## trigonal Ca2Ni5Zn5 (space group No. 164)
DFT (PBEsol) results
lattice constant a: 5.017 Å
lattice constant c: 8.068 Å
density: 6.614 g/cm³
mean distance to the nearest neighbour: 2.523 Å
mean distance from Ca to its 19 nearest neighbours: 3.138 Å

## tetragonal calcium chromite (CaCr2O4) (space group No. 141), Cd_Cr defect, site fraction 1/8
DFT (PBEsol) results
lattice constant a: 6.169 Å
lattice constant c: 8.720 Å
mean distance from the doped site to its 6 nearest neighbours: 2.300 Å
change in volume per atom: 2.601 %

## monoclinic FeNi2 (0 0 1) surface (space group No. 10), 18.1 Å thick film
DFT (PBEsol) results
density of states within about 0.2 eV of the Fermi level: 0.978 states/eV per atom
spin polarisation near the Fermi level: -66.46 %
largest spin moment on one atom: 2.845 μB

## trigonal ordered Zn0.125Cd0.875Te (space group No. 156)
DFT (PBE) results
hole mass (harmonic mean over directions): 0.201 m_e

## Hg4Te3Se (space group P-43m)
Stillinger-Weber (force field) results
bulk modulus: 44 GPa

## rhombohedral BiSbTe3 (space group No. 160), 2D sheet, 2 ML
PBE+D3(BJ) results
remark: doubtful
ionization potential: 4.8 eV

## L12 Fe3Ge (1 1 1) surface, 4.1 Å thick film
DFT (PBEsol) results
density of states within about 0.2 eV of the Fermi level: 1.099 states/eV per atom
spin polarisation near the Fermi level: -51.21 %
largest spin moment on one atom: 2.269 μB

## Fe2CoNi (space group I-4m2)
MEAM (force field) results
shear modulus (Hill average): 67.26 GPa
Young's modulus (Hill average): 181.2 GPa
elastic constant C11: 246.3 GPa
elastic constant C12: 181.2 GPa
elastic constant C13: 167.8 GPa
elastic constant C33: 247.7 GPa

## orthorhombic ordered SnS1.5Se0.5 (space group No. 26)
HSE06@PBE results
calculated band gap: 1.4 eV

## trigonal InAl2P3 (space group No. 156)
DFT-LDA results
remark: doubtful: it includes the strain energy of another functional's geometry
formation energy: -0.4 eV/atom

## WSiGe (space group Cmmm)
r2SCAN meta-GGA results
density of states within about 0.4 eV of the Fermi level: 0.158 states/eV per atom

## cubic lanthanum hexaboride (LaB6) (space group No. 221), C_i⁰ defect, 28-site supercell
DFT (PBE) results
density of states within about 0.4 eV of the Fermi level: 0.112 states/eV per atom

## Ge2SSe (space group Pmc21), sheet, 1 layer
rev-vdW-DF2 results
electron affinity: 3.4 eV

## rhombohedral yttrium orthoaluminate (YAlO3) (space group No. 167), (11-20) surface plane, 7.9 Å thick film
DFT (PBE) results
electron affinity: 2.5 eV

## trigonal VSiC2 (space group No. 156), Bi_V defect (site 2 of 2), dopant: Bi, 12.5%
DFT-LDA results
density of states within about 0.4 eV of the Fermi level: 0.389 states/eV per atom

## 3C-silicon carbide (1 1 0) surface (space group No. 216), slab thickness 4.6 Å, H-passivated
DFT (PBEsol) results
ionization potential: 5.2 eV

## monoclinic iron phosphorus trisulfide (FePS3) (space group No. 12), 2D sheet, thickness 1 layer
rev-vdW-DF2 results
calculated band gap: 0.0 eV

## trigonal magnesium phosphide (Mg3P2) (space group No. 164), (11-20) surface plane, 10.3 Å thick film
r2SCAN meta-GGA results
electron affinity: 3.2 eV

## Janus PtSSe (space group P3m1), sheet, 3 layers
PBE+D3(BJ) results
remark: doubtful
work function: 4.3 eV

## titanium nitride (TiN)
DFT (PBE) results
volume: 10 Å³/atom
expt.: volume 9.51 Å³/atom (diffraction)

## monoclinic ordered YTa0.5Nb0.5O4 (space group No. 5)
HSE06@PBE results
calculated widest gap near the Fermi level: 5.686 eV
calculated gap between filled and empty levels: 5.686 eV

## trigonal MnFeTe2 (10-10) surface (space group No. 164), 14.1 Å thick film
DFT (PBEsol) results
surface energy: 0.8 J/m2

## monoclinic aluminum tantalate (AlTaO4) (space group No. 12), (0 0 1) surface plane, 12.4 Å thick film
r2SCAN meta-GGA results
ionization potential: 7.2 eV

## orthorhombic ordered K0.6Na0.4Cl (0 1 0) surface (space group No. 71), 12.1 Å thick film
HSE06@PBE results
calculated smallest direct gap: 6.249 eV